Crystal	Symmetry	Case	Functional	Result	observed
trigonal Zr2ScCN2	No. 164	-	r2SCAN	crystal density 6.08 g/cm^3; energy above the convex hull of competing phases 3 meV/atom; atomisation energy per atom 7.19 eV per atom; DOS(EF) 0.15 per eV per atom	-
cubic BN	No. 216	-	HSE06	computed smallest direct gap 10.59 eV	BN (hexagonal (layered), P63/mmc): smallest direct gap 6.42 eV (film, 300 K, photocurrent excitation spectroscopy)
tetragonal AlPt4Mn3	No. 139	-	r2SCAN	crystal density 13.77 g/cm^3; energy above the convex hull of competing phases 20 meV/atom; atomisation energy per atom 5.33 eV per atom; DOS(EF) 0.25 per eV per atom	-
ZnGa4SnSi3O15	P21/m	-	HSE06	computed E_gap 4.07 eV	-
rhombohedral Y3Ba4H17	No. 148	-	r2SCAN	bulk modulus 47 GPa	-
trigonal PaLi2I6	No. 163	-	HSE06	computed smallest direct gap 3.22 eV; computed band gap including spin-orbit coupling 3.00 eV	-
tetragonal ZnHgBr4	No. 82	-	r²SCAN+rVV10	crystal density 5.28 g/cm^3; energy above the convex hull of competing phases 23 meV/atom; atomisation energy per atom 2.12 eV per atom	-
tetragonal Zr2N	No. 123	-	r2SCAN	bulk modulus 179 GPa	-
orthorhombic ZnPtIr2Ti2	No. 65	(111) facet	r2SCAN	electron work function 4.07 eV	-
RhCu7Al6	R3m	-	r2SCAN	bulk modulus 150 GPa	-
Cr3SbO6	P2/c	-	r²SCAN+U	shear modulus of elasticity 82 GPa; Young's modulus 207 GPa	-
LiCaPd	P4/nmm	-	r2SCAN	cell volume per atom 20.9 Å^3/atom	-
monoclinic NbCuNaKOTe3	No. 14	point defect Sb_Te	the study of a defect (r²SCAN, against HSE06's band edges, with one trapped carrier's self-interaction removed)	dopant formation energy at mid-gap 1.35 eV	-
MgInO(BO3)	Pnma	-	HSE06	computed smallest direct gap 4.50 eV	-
cubic Re2Ta3C	No. 213	-	r2SCAN	crystal density 17.34 g/cm^3; energy above the convex hull of competing phases 221 meV/atom; atomisation energy per atom 8.11 eV per atom; DOS(EF) 0.86 per eV per atom	-
chalcopyrite-type CuPN2	-	point defect Si_P	the study of a defect (r²SCAN+rVV10, against HSE06's band edges, with one trapped carrier's self-interaction removed)	ΔEf of the defect at midgap under optimal growth conditions for its formation 0.28 eV	-